First-principles data

Compound  Symmetry  Case  Theory  Result  experiment
PtIr2RuW  Cm, no. 8  -  r²SCAN  density 19.75 g/cm³; energy above competing phases 153 meV/atom; cohesive energy 6.99 eV/atom; states at Fermi level 0.81 per eV per atom  -
SnAt2  P-3m1  -  r²SCAN  density 6.58 g/cm³; energy above competing phases -150 meV/atom  -
LiCdBi  P63mc  -  r2SCAN+D4  density 6.98 g/cm³; energy above competing phases 39 meV/atom; states at Fermi level 0.00 per eV per atom  -
SrMo2O4  P4/mbm  -  r²SCAN  density 6.60 g/cm³; energy above competing phases 63 meV/atom; cohesive energy 5.80 eV/atom; states at Fermi level 0.28 per eV per atom  -
Fe2S3  Cc  -  r²SCAN  density 3.24 g/cm³; cohesive energy 4.11 eV/atom  Fe2S3 (phase not stated): density 4.3 g/cm³ (293 K)
CoU  Fd-3m, no. 227  -  r²SCAN  density 16.65 g/cm³; cohesive energy 5.28 eV/atom; states at Fermi level 0.629 per eV per atom  CoU (body-centered cubic, I213): density 15.37 g/cm³
Cu4TaO4  P2/c  -  r²SCAN  density 7.17 g/cm³; energy above competing phases 56 meV/atom; cohesive energy 5.28 eV/atom; states at Fermi level 0.03 per eV per atom  -
MnNbP  Pnma, no. 62  -  GGA-PBEsol  density 7.76 g/cm³; energy above competing phases -49 meV/atom; states at Fermi level 0.72 per eV per atom  -
NiCu3O4  P-1, no. 2  -  r2SCAN+U  density 6.63 g/cm³; energy above competing phases 47 meV/atom  -
VHfAlO6  P212121, no. 19  -  r²SCAN  density 6.62 g/cm³; energy above competing phases 68 meV/atom; cohesive energy 6.62 eV/atom  -
Ga5InN4  P3m1, no. 156  -  r²SCAN  density 6.39 g/cm³; energy above competing phases 25 meV/atom  -
Ti2SeS2  Fddd  -  r2SCAN+rVV10  density 4.33 g/cm³; energy above competing phases 36 meV/atom; cohesive energy 5.28 eV/atom; states at Fermi level 0.48 per eV per atom  -
AlSi4C4N  P3m1, no. 156  -  r²SCAN  density 3.23 g/cm³; energy above competing phases 26 meV/atom; cohesive energy 6.29 eV/atom  -
MnTi6Ge  P-6m2, no. 187  -  r²SCAN  density 5.32 g/cm³; energy above competing phases 71 meV/atom; cohesive energy 4.61 eV/atom; states at Fermi level 0.74 per eV per atom  -
Ni2CoTiSb4  P2/m, no. 10  -  r2SCAN+rVV10  density 8.11 g/cm³; energy above competing phases 149 meV/atom; cohesive energy 4.11 eV/atom; states at Fermi level 0.45 per eV per atom  -
Co8Mn3HfSi4  Pm-3m, no. 221  -  r²SCAN  density 8.41 g/cm³; energy above competing phases 43 meV/atom; cohesive energy 5.02 eV/atom; states at Fermi level 0.23 per eV per atom  -
RhAl2Se5  P21/m, no. 11  -  r2SCAN+rVV10  density 4.75 g/cm³; energy above competing phases 31 meV/atom; cohesive energy 4.14 eV/atom; states at Fermi level 0.09 per eV per atom  -
Ti3O4  P42/mnm, no. 136  -  r2SCAN+U  density 4.59 g/cm³; energy above competing phases 56 meV/atom  -
MgS  P42/mnm, no. 136  -  r²SCAN  density 1.98 g/cm³; energy above competing phases 51 meV/atom; cohesive energy 3.96 eV/atom  MgS (Fm-3m): cohesive energy 739 kJ/mol (heats of formation); MgS (cubic, Fm-3m): density 2.68 g/cm³ (298 K)
Sc2O3  Ibam, no. 72  no spin  r²SCAN  density 3.77 g/cm³; cohesive energy 7.08 eV/atom  Sc2O3 (Ia-3): cohesive energy 7.03 eV per atom (with the zero-point motion left in, extrapolated to 0 K, from enthalpies of formation and atomisation); Sc2O3 (cubic, Ia-3): density 3.86 g/cm³ (293 K)
Be6Pd4CoFe  P4/mmm, no. 123  -  r²SCAN  density 7.90 g/cm³; energy above competing phases 60 meV/atom; cohesive energy 4.46 eV/atom; states at Fermi level 0.24 per eV per atom  -
WGaSi  Fdd2  -  r²SCAN  density 10.94 g/cm³; energy above competing phases 118 meV/atom; cohesive energy 5.24 eV/atom; states at Fermi level 0.40 per eV per atom  -
Sn6Ag3As  P-4, no. 81  -  r²SCAN  density 6.46 g/cm³; energy above competing phases 82 meV/atom; cohesive energy 3.04 eV/atom; states at Fermi level 0.16 per eV per atom  -
Hf3YN3  P6/mmm, no. 191  -  r²SCAN  density 9.51 g/cm³; energy above competing phases 300 meV/atom; cohesive energy 6.78 eV/atom; states at Fermi level 0.40 per eV per atom  -
PtLa2Ge2  I41/amd, no. 141  -  r²SCAN  density 8.25 g/cm³; energy above competing phases 30 meV/atom; cohesive energy 5.34 eV/atom; states at Fermi level 0.39 per eV per atom  -
V2HfMg2O6  Pnma, no. 62  -  r2SCAN+U  density 5.96 g/cm³; energy above competing phases 74 meV/atom  -
CdCa3Se4  Pm-3m, no. 221  -  r2SCAN+rVV10  density 4.55 g/cm³; energy above competing phases 36 meV/atom; cohesive energy 4.25 eV/atom  -
Co3Ti  I4/mmm, no. 139  -  r²SCAN  density 7.88 g/cm³; energy above competing phases 75 meV/atom; cohesive energy 4.85 eV/atom; states at Fermi level 0.82 per eV per atom  -
AlSnAsO4  P21  -  r2SCAN+rVV10  density 4.60 g/cm³; energy above competing phases 156 meV/atom; cohesive energy 5.14 eV/atom; states at Fermi level 0.05 per eV per atom  -
HfGe5  Cmcm, no. 63  no spin  r²SCAN  density 7.31 g/cm³; cohesive energy 4.38 eV/atom; states at Fermi level 0.181 per eV per atom  -
GaCl2F  P-1, no. 2  -  r2SCAN+rVV10  density 3.09 g/cm³; energy above competing phases 12 meV/atom; cohesive energy 3.52 eV/atom  -
AgNiSr  P21/m, no. 11  -  r²SCAN  density 5.85 g/cm³; energy above competing phases 91 meV/atom; cohesive energy 3.21 eV/atom; states at Fermi level 0.73 per eV per atom  -